Computed values

Task: estimate the DFT-LDA result for tetragonal CdZn3S2Te2 [P-4m2, no. 115] (ε_biax = -1.6% in the (001) plane).
Answer: conduction-band effective mass 0.10 m_0

Q: What does GGA-PBE give for FePb2TaO6 [Fm-3m] (-3% uniaxial strain along [001]) (remark: not the ground state)?
A: The density ρ is 9.500 g/cm³, the mean NN distance is 2.149 angstrom, the shortest O nearest-neighbour distance is 1.944 angstrom, the longest O–neighbour distance in the first coordination sphere is 2.075 angstrom and the mean strain normal to the load axis is 1.099 %.

Q: What does DFT-LDA give for CdSnSeTe [Ima2] (remark: doubtful: it includes the strain energy of another functional's geometry)?
A: The formation energy from the elements is -0.22 eV/atom.

Q: What does revTPSS give for tetragonal Sr2HfPbO6 [I4/m, no. 87]?
A: The conduction-band effective mass is 0.40 m_0.

Q: What does PET-OMat-S (machine-learned potential) give for In2Ga3AlN6 [Cm]?
A: The V/N is 12.9 Å^3/atom.

Q: What does GFN1-xTB (tight binding) give for monoclinic GeSi2 [C2/m, no. 12] (ε_biax = +3% in the (001) plane) (remark: without LO-TO splitting)?
A: The ω_max(Γ) is 397 cm⁻¹.

Task: estimate the PET-MAD-S 1.6 (machine-learned potential) result for V2Zr2C3N [R-3m].
Answer: V/N 10.9 Å^3/atom

Q: What does GGA-PBE give for tetragonal Ba2FeNbO6 (barium ferroniobate) [P4/mmm, no. 123] (ε_biax = -1.6% in the (110) plane)?
A: The near-Fermi-level density of states (DOS, window half-width ≈ 0.2 eV) is 0.217 states/eV per atom, the spin polarisation in the vicinity of the Fermi level is -47.13 %, the highest spin magnetic moment among all atomic sites is 3.805 μ_B, the strain energy per atom is 5.787 meV/atom and the ⟨σ∥⟩ (tension positive) is -4.279 GPa.

Task: estimate the GGA-PBE result for Tl2IBr [P4/mmm].
Answer: theoretical minimum direct band gap 1.588 eV

Task: estimate the GGA-PBEsol result for cubic Hf3ZrC4 [Pm-3m, no. 221].
Answer: theoretical energy gap 0.00 eV

Q: What does DFT-LDA give for rhombohedral PbLa2SnO6 [R3, no. 146]?
A: The reciprocal of the direction-averaged inverse hole effective mass is 1.998 m_0.

Q: What does PET-OMat-S (machine-learned potential) give for orthorhombic Mn5Co3N2 [Pmm2, no. 25]?
A: The V/N is 10.7 Å^3/atom.

Q: What does GGA-PBEsol give for Na3PS4 [P-421c]?
A: The V/N is 20.9 Å^3/atom.
Experimentally, Na3PS4 (P-421c) has a volume of 21.44 Å³/atom (300 K, diffraction).

Task: estimate the SevenNet-l3i5 (machine-learned potential) result for CoPd3 [Pm-3m].
Answer: formation energy from the elements 0.04 eV/atom

Task: estimate the BLYP result for zinc-blende GaN [F-43m].
Answer: V/N 12.3 Å^3/atom
Measurements on GaN (P63mc) find a volume of 11.52 Å³/atom (diffraction).

Q: What does GGA-PBE give for Sr2GaTaO6 [I4/m] (+1% biaxial strain in the (001) plane)?
A: The static εr is 35.4.
In the lab, unstrained Sr(Ga0.5Ta0.5)O3 (alloy, cubic perovskite, Pm-3m) shows a static permittivity of 27 (ceramic, at 1 MHz).

Q: What does r²SCAN give for rhombohedral Tl8C4Te2SeS [R3m, no. 160] ((11-20) biaxial strain, ε∥ = +2%, ε⊥ = 0) (remark: doubtful)?
A: The strain energy per atom is 5.889 meV/atom.

Q: What does SevenNet-0 (machine-learned potential) give for rhombohedral Hf3Au4 [R-3, no. 148]?
A: The bulk elastic modulus is 153 GPa.

Task: estimate the DFT-LDA result for monoclinic W2Mo2STe7 [Cm, no. 8].
Answer: theoretical minimum direct band gap 0.765 eV

Task: estimate the PET-OMAD-S (machine-learned potential) result for Hf3Al3C5 [P63/mmc] (+1% biaxial strain in the (0001) plane).
Answer: V/N 11.9 Å^3/atom

Q: What does r²SCAN give for HfMoTe4 [P-6m2]?
A: The near-Fermi-level density of states (DOS, window half-width ≈ 0.2 eV) is 0.221 states/eV per atom.

Task: estimate the GGA-PBEsol result for rhombohedral Sr2Cd4TlIn [R-3m, no. 166].
Answer: near-Fermi-level density of states (DOS, window half-width ≈ 0.2 eV) 0.392 states/eV per atom

Task: estimate the PET-MAD-S 1.6 (machine-learned potential) result for rhombohedral CdZn4S3Se2 [R3m, no. 160].
Answer: V/N 21.9 Å^3/atom

Q: What does MACE-MPA-0 (machine-learned potential) give for tetragonal Sr2NbSnO6 [P4/m, no. 83]?
A: The formation energy from the elements is -2.63 eV/atom.

Task: estimate the r²SCAN result for NbO2F [Amm2].
Answer: theoretical energy gap 2.28 eV
Experimentally, NbO2F (alloy, Pm-3m) has a band gap of 3.1 eV (diffuse reflectance).

Q: What does DFT-LDA give for Hf3V2 [P3m1]?
A: The near-Fermi-level density of states (DOS, window half-width ≈ 0.2 eV) is 1.399 states/eV per atom, the spin polarisation in the vicinity of the Fermi level is 7.72 % and the highest spin magnetic moment among all atomic sites is 0.920 μ_B.

Q: What does revTPSS give for monoclinic Ga2AlP3 [Cc, no. 9] (remark: doubtful: it includes the strain energy of another functional's geometry)?
A: The formation energy from the elements is -0.44 eV/atom.

Task: estimate the GGA-PBEsol result for orthorhombic Ga3As2Sb [Imm2, no. 44].
Answer: V/N 24.5 Å^3/atom

Task: estimate the GGA-PBE result for monoclinic TiInN2 [C2/m, no. 12] (under uniaxial strain of +1% in the [010] direction).
Answer: V/N 11.6 Å^3/atom

Q: What does r²SCAN give for 1T-platinum ditelluride?
A: The DOS at EF is 0.415 states/eV per atom and the mean carrier speed at the Fermi energy is 5.572 10⁵ m/s.

Q: What does DFT-LDA give for orthorhombic HfZr3O8 [Amm2, no. 38] (under uniaxial strain of +0.75% in the [010] direction)?
A: The theoretical minimum direct band gap is 4.034 eV.

Q: What does GGA-PBEsol give for an atomically thin sheet of PtSe2 (platinum(IV) selenide) (remark: without LO-TO splitting)?
A: The ω_max(Γ) is 230 cm⁻¹.